Calculated properties

compound  space group  system  functional  result  observed
hexagonal BaRh3Sn2  P6/mmm, No. 191  -  HSE  elastic tensor component C33 253.0 GPa; elastic tensor component C44 72.45 GPa; VRH Poisson's ratio 0.266; polycrystalline P-wave velocity 4.724 km/s; transverse elastic wave velocity in the polycrystal 2.669 km/s; Debye temperature derived from elastic moduli 321.0 K  -
delafossite silver indium oxide  -  -1% biaxial strain in the (11-20) plane  HSE  lattice parameter along the a axis 3.283 Å; c-axis length 18.71 Å; D_calc 7.198 g/cm^3; mean distance to the closest neighbouring atom 2.090 Å; minimum distance from In to its nearest neighbors 2.165 Å; maximum distance from In to its first-shell neighbors 2.182 Å  unstrained AgInO2 (3-layer polytype, R-3m): a = 3.276, c = 18.875 Å (powder X-ray diffraction)
scheelite-type calcium molybdate  -  -  vdW-DF-cx  bulk modulus K 82 GPa  bulk modulus = 81.92 GPa (293 K, adiabatic, Hill average from single-crystal elastic constants)
V3In  P4/mmm  -  GGA-PBEsol  bulk modulus K 155 GPa  -
orthorhombic Ba3ZrTi2O9  Amm2, No. 38  -0.5% biaxial strain in the (001) plane  PET-OMat-S+D3(BJ) (machine-learned potential)  strain-induced change in total energy 0.704 meV atom⁻¹; average in-plane normal stress (+ tensile, − compressive) -1.689 GPa  -
tetragonal Ge2ZrSnO6  P4/mmm, No. 123  -  GGA-PBEsol  median ħω of optical transitions 4.468 eV  -
YScGe  I4/mmm  -  WC  average DOS within approximately ±0.2 eV of the Fermi level 1.291 states/eV per atom  -
monoclinic MgIn2SeSTe2  Pc, No. 7  -  GGA-PBEsol  orientationally averaged effective hole mass (harmonic average) 0.245 mₑ; E − E(P1 order, 67% unlike pairs) 10.54 meV atom⁻¹  -
tetragonal SnPtS4  P-4m2, No. 115  +2% uniaxial strain along [001]  MACE-MPA-0 (machine-learned potential)  strain-induced change in total energy 1.411 meV atom⁻¹; uniaxial stress (+ tensile, − compressive) 0.997 GPa  -
Ni3Fe3Cu2  Cmmm  -  TM  net magnetization 1.28 μB per atom  -
tetragonal KHBr2  I4/mcm, No. 140  -  GGA-PBEsol  effective mass of electrons 0.34 mₑ  -
SnGe2SiO8  P-4  -  GGA-PBEsol  median ħω of optical transitions 9.556 eV  -